How well do first-principles methods describe Zn3Fe2(SeO3)6 (P21/c)?

Volume
- calculated, r²SCAN+U: 13.8 Å³/atom
- lab: 13.73 Å³/atom (293 K, diffraction)